Crystal; Space group; Case; Functional; Remark; Result; experimental value
AuZn2Sn2; Ccc2, #37; -0.75% uniaxial strain along [010]; PBE; -; "longest Au bond length in the first coordination shell 2.886 Å; mean ε_trans 0.293 %"; -
In5GaN6; P3m1; +3% biaxial strain in the (0001) plane; PBE+D3(BJ); -; calculated energy band gap 0.00 eV; -
3R-copper indium oxide; -; +1.6% biaxial strain in the (11-20) plane, other dimensions held; PBEsol; without LO-TO splitting; top zone-centre optical mode 617 cm-1; unstrained CuInO2 (3-layer polytype, R-3m): highest zone-centre phonon 678 cm⁻¹ (powder, Raman)
Hf3V2Se8Te2; P3m1, #156; +0.75% uniaxial strain along [1-100]; LDA; -; total magnetic moment per atom 0.15 μB/atom; -
α-VSO5; -; spins alternating (100) planes; r²SCAN+rVV10; -; total magnetic moment per atom 0.00 μB/atom; -
TiTa5Ru6; P2/m, #10; at 12 GPa; PET-OMAD-S (machine-learned potential); -; mean atomic volume 14.6 A^3/atom; -
ordered CuGaS1.5Se0.5; C2, #5; -; PET-MAD-S 1.6+D3(BJ) (machine-learned potential); -; mean atomic volume 19.1 A^3/atom; -
VSSe; P3m1, #156; -; PBE+D3(BJ); -; mean atomic volume 17.4 A^3/atom; -
ordered Ge0.375Si0.625; Amm2, #38; -; LDA; -; wavenumber of the lowest-lying optical phonon at the Brillouin zone centre (negative if imaginary) 78.61 cm-1; -
trigonal tellurium; -; at 1.5 GPa; LDA; -; mean atomic volume 30.1 A^3/atom; Te (P3121) at ambient pressure: volume 34.00 Å³/atom (diffraction)
Rb2PdAgF6; I4/mmm, #139; -3% uniaxial strain along [001]; PW91; -; "density of states N(E) averaged over approximately EF ± 0.2 eV 0.396 states/eV per atom; E_strained − E_unstrained 3.392 meV atom⁻¹; uniaxial stress (tension positive) -2.337 GPa"; -
InGa2As2Bi; P3m1; on the lattice of InGa2As2Sb; PBE; -; density of states N(E) averaged over approximately EF ± 0.2 eV 0.170 states/eV per atom; -
Nb2CN; P4/mmm, #123; +3% uniaxial strain along [100]; r²SCAN; -; calculated energy band gap 0.00 eV; -
ZrTaTi2Si4; Pmmm, #47; at 6 GPa; PET-OMat-S (machine-learned potential); -; mean atomic volume 15.3 A^3/atom; -
ordered In1.5Al0.5PBi; R3m, #160; on the lattice of In3AlP2Sb2; PBEsol; -; "average nearest-neighbor distance ⟨dNN⟩ 2.605 Å; average of the 4 shortest interatomic distances from the Bi site 2.772 Å"; -
Ruddlesden-Popper Eu2TiO4; -; -; PBE; -; calculated energy band gap 0.00 eV; -
cassiterite (stannic oxide); -; -; PW91; -; mean atomic volume 13.0 A^3/atom; volume 11.91 Å³/atom (diffraction)
Ga3SbN4; P-43m, #215; -; WC; -; mean atomic volume 13.1 A^3/atom; -
molybdenum trisulphide; -; 2D slab, -0.5% biaxial strain in its plane; PBEsol; doubtful: the cell may not be fully relaxed; "average nearest-neighbor distance ⟨dNN⟩ 2.187 Å; height difference Δz between the highest and lowest atoms 6.178 Å; smallest first-neighbour distance of sulfur 2.097 Å; longest S bond length in the first coordination shell 2.467 Å"; -
Ag5AuSn2; Pmm2, #25; -; revPBE; -; calculated energy band gap 0.00 eV; -
ordered AlSe0.75S0.25; P3m1, #156; -; GW (G0W0@PBE); -; calculated energy band gap 2.13 eV; -
Er4Co2P5; P-3m1, #164; -; PBE; -; E_form -1.30 eV per atom; -
YSc2Al3N6; C2/m, #12; +2% biaxial strain in the (001) plane; LDA; -; reciprocal of the direction-averaged inverse hole effective mass 0.465 m₀; -
spinel CoNi2S4; -; -; PBE; -; density of states N(E) averaged over approximately EF ± 0.4 eV 0.509 states/eV per atom; -